Computed values

According to DFT (r2SCAN), zirconium niobium nitride (ZrNb5N6) (R32, no. 155) ((10-10) plane strained biaxially by +1.5%) has an E(ε) − E(0) of 9.575 meV atom⁻¹ and a direction-averaged in-plane stress σ_ip (positive for tension) of 9.332 GPa.
In experiments on Mg (P63/mmc), the volume is 23.24 Å³/atom (diffraction). At the DFT (r2SCAN) level, hcp magnesium shows a cell volume per atom of 22 Å³ per atom.
According to DFT (PBE), a sheet of WCrO6 (remark: doubtful) has an EA of 8.1 eV.
At the DFT (PBEsol) level, tin lead selenide (SnPbSe2) (P4/mmm, no. 123) shows a ΔE_f of -0.5 eV per atom.
According to AM05, indium aluminum antimonide (InAl5Sb6) (P31m, no. 157) ((10-10) plane strained biaxially by -1.2%) has a cell volume per atom of 30 Å³ per atom.
At the DFT (LDA) level, InB5N6 (Cm, no. 8) (remark: doubtful: it includes the strain energy of another functional's geometry) shows a ΔE_f of -1.3 eV per atom.
At the DFT (PBE) level, potassium molybdenum indium fluoride (KMoIn2F6) (Fm-3m, no. 225) shows a computed band-gap energy of 0.4 eV.
In experiments on Ga2S3 (Cc), the volume is 21.34 Å³/atom (294 K, diffraction). At the DFT (PBEsol) level, Ga2S3 (R-3c) shows a cell volume per atom of 18 Å³ per atom.
According to LAK, Sn4Ge2SeTe5 (P3m1, no. 156) ((0001) plane strained biaxially by +3%) has a computed band-gap energy of 0.3 eV.
According to optB88-vdW, cobalt nickel fluoride (CoNiF4) (Cmmm, no. 65) (+3.6% [001]/[010] shear strain) has a net spin moment of 0.2 μB per atom.
At the PBE+D3(BJ) level, W3NbS7Se (Pm, no. 6) ((001) plane strained biaxially by -1%) shows a longest W–neighbour distance in the first coordination sphere of 2.534 Å and a (001) out-of-plane strain of 0.289 %.
According to DFT (PBEsol), HfMoCN (P3m1) (+1.5% biaxial strain in the (0001) plane) has a computed band-gap energy of 0.0 eV.